DFT results

CrBO3 in R-3c, spins ferromagnetic
functional: PBE+U
max. atomic spin moment ms: 2.940 μB

hexagonal cadmium(II) telluride
functional: GW (G0W0 from PBE)
calculated minimum direct band gap: 1.216 eV
measured: CdTe (wurtzite, P63mc): band gap 1.53 eV (nanostructure, micro-photoluminescence)

monoclinic HfZr6CN6 in No. 8, +1.5% biaxial strain in the (100) plane
functional: PBE
density of states within about 0.4 eV of the Fermi energy: 0.302 states/eV per atom

VReS4, isolated sheet, +1.5% uniaxial strain along a shortest lattice vector
functional: PBE
electron affinity: 4.6 eV

tetragonal Ta2Se5 in No. 139
functional: PBEsol
volume: 39 Å3/atom

hexagonal Ti4ZnGaC2 in No. 187
functional: PBE
density of states within about 0.2 eV of the Fermi energy: 0.598 states/eV per atom

rhombohedral YAl4N5 in No. 166, +2% biaxial strain in the (10-10) plane
functional: PBE
calculated VBM–CBM gap: 0.4 eV

TiNi3GeSi3 in Pm, +1.5% biaxial strain in the (001) plane
functional: PBE
unit-cell edge length a: 5.773 Å
unit cell dimension b: 3.091 Å
lattice constant c: 6.157 Å
density: 5.758 g/cm^3
average nearest-neighbor distance: 2.379 Å
min. Ge–1NN distance: 2.377 Å

hexagonal lithium chloride in No. 186
functional: PBE
lowest zone-center optical phonon frequency (negative if imaginary): 74.79 cm^-1
mean clamped-ion dielectric constant: 2.448
measured: LiCl (NaCl structure, Fm-3m): electronic permittivity 2.75 (290 K)

Ta5NbN3 in Cm, +1% biaxial strain in the (001) plane
functional: r2SCAN
unit-cell edge length a: 5.340 Å
unit cell dimension b: 9.267 Å
lattice constant c: 4.901 Å
density: 14.24 g/cm^3
average nearest-neighbor distance: 2.155 Å
min. N–1NN distance: 2.149 Å

MnFe3 in Pmm2, -1.6% biaxial strain in the (010) plane
functional: MEAM (force field)
volume: 12 Å3/atom

monoclinic Ta2Cl in No. 12
functional: r2SCAN
heat of formation: -0.1 eV/atom

trigonal Cr3Ta3C4 in No. 164, at 5 GPa
functional: MACE-MPA-0 (machine-learned potential)
volume: 11 Å3/atom

NiSi2 in Fm-3m, +1.2% uniaxial strain along [001]
functional: LDA
density of states within about 0.2 eV of the Fermi energy: 0.303 states/eV per atom
mean Fermi speed: 6.971 10⁵ m/s

orthorhombic ScNbH2 in No. 47
functional: r2SCAN
heat of formation: -0.4 eV/atom

rhombohedral ordered Ga0.5Al0.5N in No. 166, +1% biaxial strain in the (0001) plane
functional: PBEsol
ε(0): 34

monoclinic PdAu4 in No. 12, +1.5% biaxial strain in the (010) plane
functional: PBEsol
maximum first-shell bond length around palladium: 2.913 Å
lattice strain perpendicular to the (010) planes: -2.336 %

NiAs-type platinum monobismuthide
functional: PBE
remark: without LO-TO splitting
maximum zone-center phonon frequency (no LO-TO splitting): 159 cm^-1

NdVO3 in Pm-3m, at 4.5 GPa
functional: r2SCAN+rVV10
magnetic moment: 1.0 Bohr magnetons per atom

K2GeF6 in P-3m1, +1% uniaxial strain along [0001]
functional: HSE06@PBE
calculated minimum direct band gap: 8.469 eV

cubic potassium metatantalate, -1.6% biaxial strain in the (001) plane
functional: PBEsol
lowest zone-center optical phonon frequency (negative if imaginary): -107.2 cm^-1
mean clamped-ion dielectric constant: 5.501
direction-averaged n(0): 2.345
double refraction (ne − no): 0.013
measured: unstrained KTaO3 (Pm-3m): electronic permittivity 4.3 (single crystal, infrared reflectivity), refractive index 2.216 (single crystal)

monoclinic HfZrTi2O8 in No. 12
functional: vdW-DF2
me*: 1.21 mₑ

B1 calcium monoselenide, +1.5% uniaxial strain along [110]
functional: GW (G0W0 from PBE)
calculated VBM–CBM gap: 3.7 eV
measured: unstrained CaSe (NaCl type, Fm-3m): band gap 3.85 eV (single crystal, 2 K, indirect, X conduction band to Γ valence band)

orthorhombic MgZnCu in No. 74, +1.2% uniaxial strain along [100]
functional: SevenNet-l3i5 (machine-learned potential)
volume: 15 Å3/atom

Ta3WC4 in Pmmm
functional: PBEsol
heat of formation: -0.5 eV/atom

In2GaAlO6 in P-6m2, +2.25% uniaxial strain along [0001], other dimensions held
functional: PBEsol
calculated minimum direct band gap: 1.929 eV

hexagonal trisodium antimonide
functional: RPBE
volume: 31 Å3/atom
measured: volume 29.48 Å³/atom (diffraction)

orthorhombic ZnHgSSe in No. 25, -3% biaxial strain in the (001) plane
functional: r2SCAN
calculated minimum direct band gap: 0.439 eV

Cs2Na2PBr in P4mm
functional: PBE
elastic stiffness coefficient c33: 16.57 GPa
elastic stiffness coefficient c44: 4.33 GPa
Poisson's ratio (Voigt–Reuss–Hill average): 0.279
speed of sound (longitudinal, polycrystalline): 2.561 km/s
transverse wave speed cT in a polycrystalline solid: 1.417 km/s
θD from elastic constants: 141.4 K

CuAu-ordered InGaSb2 in P-4m2
functional: PBEsol
volume: 31 Å3/atom

MgCu2-type ZrV2
functional: PBEsol
volume: 16 Å3/atom
measured: volume 17.01 Å³/atom (diffraction)

tetragonal Ta6PtPd in No. 123
functional: PET-OMat-S (machine-learned potential)
lowest zone-center optical phonon frequency (negative if imaginary): 63.73 cm^-1